GaIn₅S₃Se₃ (#156), biaxially strained by +1.5% in the (0001) plane; rVV10; lowest optical phonon at the zone centre (negative if imaginary) 17.05 cm⁻¹
CdMg₂N₂ (#139), at the lattice parameters of Mg₂ZnN₂; r²SCAN; lowest optical phonon at the zone centre (negative if imaginary) 100.4 cm⁻¹
CGaLi (#216); PBEsol (remark: doubtful: two programs disagree under PBEsol); lowest optical phonon at the zone centre (negative if imaginary) 436.6 cm⁻¹; mean lattice thermal conductivity at 300 K 34.46 W/(m K); mean lattice thermal conductivity at 300 K with a single isotope of each element 42.49 W/(m K)
monoclinic BaBiO₃ (#12); MACE-MPA-0 (machine-learned potential); lowest optical phonon at the zone centre (negative if imaginary) 27.70 cm⁻¹
Cu₂Ga₂SSe₃ (#5), at 4 GPa; PBEsol; lowest optical phonon at the zone centre (negative if imaginary) 58.50 cm⁻¹
O₅TeTi₃ (#157); SevenNet-0+D3(BJ) (machine-learned potential); lowest optical phonon at the zone centre (negative if imaginary) 92.44 cm⁻¹
La2CoCuC (P4/mmm); SevenNet-0 (machine-learned potential); lowest optical phonon at the zone centre (negative if imaginary) 36.99 cm⁻¹
InSb, biaxially strained by +3% in the (001) plane; r²SCAN; lowest optical phonon at the zone centre (negative if imaginary) 166.4 cm⁻¹; mean lattice thermal conductivity at 300 K 14.15 W/(m K); lattice thermal conductivity across the c axis at 300 K 14.52 W/(m K); lattice thermal conductivity along the c axis at 300 K 13.41 W/(m K); mean lattice thermal conductivity at 300 K with a single isotope of each element 14.22 W/(m K); vs observed: InSb (F-43m): thermal conductivity 18 W/(m K) (1e+17 carriers per cm³, 273 K, n-type); unstrained InSb (F-43m): thermal conductivity 17.5 W/(m K) (polycrystal, 300 K, less the electrons' part); unstrained InSb (sphalerite, F-43m): thermal conductivity 16 W/(m K) (300 K)
Pb₅S₆Sr (#12), at 1.5 GPa; r²SCAN; lowest optical phonon at the zone centre (negative if imaginary) 49.14 cm⁻¹
As₄BeGe₂Mg (#82), at the lattice parameters of MgBeSi₂As₄; r²SCAN; lowest optical phonon at the zone centre (negative if imaginary) 80.94 cm⁻¹
Ba₂FN₂ (#15), biaxially strained by +2% in the (001) plane, cell otherwise fixed; r²SCAN; lowest optical phonon at the zone centre (negative if imaginary) 55.60 cm⁻¹
SSbSc₂ (#166); PBEsol; lowest optical phonon at the zone centre (negative if imaginary) 165.8 cm⁻¹; resistivity from phonons at 300 K (in the basal plane) 29.65 μΩ cm; resistivity from phonons at 300 K (along c) 70.09 μΩ cm; electron-phonon coupling constant λ 0.429; electrons' mean free path at 300 K 4.742 nm
LiO₂Y (#166); PBEsol; lowest optical phonon at the zone centre (negative if imaginary) 81.46 cm⁻¹; mean electronic relative permittivity 3.472; onset of strong absorption (10 per μm) 4.346 eV; reflectance at 589 nm 10.76 %; refractive index at 589 nm 1.977; extinction coefficient at 589 nm 0.000
CdS₄Sc₂ (#111); HSE03; lowest optical phonon at the zone centre (negative if imaginary) 73.43 cm⁻¹
VMo2CrO6 (R3); r²SCAN; lowest optical phonon at the zone centre (negative if imaginary) 160.2 cm⁻¹
LaS₂Sc (#166); PBEsol; lowest optical phonon at the zone centre (negative if imaginary) 134.1 cm⁻¹; resistivity from phonons at 300 K (in the basal plane) 17.40 μΩ cm; resistivity from phonons at 300 K (along c) 15.52 μΩ cm; electron-phonon coupling constant λ 0.352; electrons' mean free path at 300 K 7.677 nm
ordered Cs₀.₂₅K₀.₇₅H (#139), biaxially strained by +0.8% in the (001) plane; PBEsol; lowest optical phonon at the zone centre (negative if imaginary) 57.50 cm⁻¹; mean electronic relative permittivity 2.971; long-wavelength refractive index (mean over directions) 1.724; birefringence (extraordinary less ordinary index) -0.007
OSe₃Te (#1), biaxially strained by +2% in the (010) plane; MACE-MPA-0 (machine-learned potential); lowest optical phonon at the zone centre (negative if imaginary) 28.07 cm⁻¹
Cu₄LiNb (#216); HSE06; lowest optical phonon at the zone centre (negative if imaginary) 73.56 cm⁻¹
Mg₂Sn₂Sr (#139), +1.2% [110] uniaxial strain; r²SCAN; lowest optical phonon at the zone centre (negative if imaginary) 46.25 cm⁻¹
HfPd (#129); HISS; lowest optical phonon at the zone centre (negative if imaginary) 110.3 cm⁻¹
La5LiS8 (I-4); PET-OMat-S+D3(BJ) (machine-learned potential); lowest optical phonon at the zone centre (negative if imaginary) -25.21 cm⁻¹
CdHgZnSe3 (Pmm2); PBEsol; lowest optical phonon at the zone centre (negative if imaginary) 23.22 cm⁻¹; mean lattice thermal conductivity at 300 K 1.763 W/(m K); mean lattice thermal conductivity at 300 K with a single isotope of each element 1.774 W/(m K)
BNbO₄ (#82); HSEsol; lowest optical phonon at the zone centre (negative if imaginary) 40.53 cm⁻¹